Crystal, Space group, System, Functional, Remark, Highest-frequency Γ mode without LO–TO splitting [1/cm], measured
MgTe, R3m, at 1 GPa, DFT-PBEsol, without LO-TO splitting, 278, -
FeRh₂In, P4/mmm, under 3 GPa pressure, SevenNet-l3i5 (machine-learned potential), doubtful: it relaxed to a cell whose proportions differ from the given one's by over 8%; without LO-TO splitting, 194, -
ZnO, F-43m, [001] axis strained uniaxially by +2.4%, PBEsol0, without LO-TO splitting, 416, "ZnO (P63mc): highest zone-centre phonon = 552 cm⁻¹ (the silent B1 mode, at 10 K, by inelastic neutron scattering, on a single crystal)"
ordered K₀.₅Rb₀.₅Au, P4/mmm, -, DFT-PBEsol, without LO-TO splitting, 135, -
ottemannite (Sn₂S₃), -, [010] axis strained uniaxially by +1.5%, DFT-PBEsol, without LO-TO splitting, 309, -
ZrSn₂S₂Se₄, C2/m, under 1 GPa pressure, r²SCAN+D3(BJ), without LO-TO splitting, 312, -
K₂MnI₅Br, I4mm, at the lattice parameters of Rb₂MnI₅Br, PET-OMat-S (machine-learned potential), without LO-TO splitting, 231, -
V₂Fe₃Al, P4/mmm, -, DFT-r2SCAN, without LO-TO splitting, 400, -
BaMg₂Bi₂, I4/mmm, -, DFT-PBEsol, without LO-TO splitting, 238, -
GaAl₂N₃, P6₃mc, "biaxial ε∥ = -1%, (0001) plane", DFT-r2SCAN, without LO-TO splitting, 878, -
Hf2WPd, P4/mmm, -, PET-OMat-S (machine-learned potential), without LO-TO splitting, 165, -
YSc₂GaN₄, Pmm2, at the lattice parameters of YIn₂GaN₄, DFT-PBEsol, without LO-TO splitting, 590, -
Ta₂Si, P-3m1, "biaxial ε∥ = -3%, (10-10) plane", DFT-PBEsol, without LO-TO splitting, 438, -
AuAg₂Sn, P3m1, -, PET-OMat-S (machine-learned potential), without LO-TO splitting, 148, -
RuCu₈, I4/mmm, -, PET-OMat-S (machine-learned potential), without LO-TO splitting, 222, -
Sn₂Pb₃Si₃, Cmm2, "biaxial ε∥ = -0.5%, (001) plane", DFT-PBEsol, without LO-TO splitting, 373, -
Rb2SeBr4, I4/mmm, +2% biaxial strain in the (110) plane, BLYP, without LO-TO splitting, 156, -
InGa₂N₂As, P3m1, "biaxial ε∥ = +2.4%, (10-10) plane", DFT-PBEsol, without LO-TO splitting, 597, -
Ti₂WRh₃, P4/mmm, -, DFT-PBEsol, without LO-TO splitting, 272, -
Ca₂PbBr₆, C2/m, "biaxial ε∥ = +2.4%, (001) plane", rVV10, without LO-TO splitting, 216, -
Pb₂CdS₃, Immm, "+4.5% equibiaxial strain in (001), other strain components zero", DFT-HSE06, without LO-TO splitting, 213, -
Rb₂CrBr₄, I4/mmm, -, DFT-PBEsol, without LO-TO splitting, 221, -
LaTi₂CoIr, Cmcm, -, MACE-MPA-0 (machine-learned potential), without LO-TO splitting, 273, -
Ca₄AsSbO, I4mm, -, MACE-MPA-0 (machine-learned potential), without LO-TO splitting, 352, -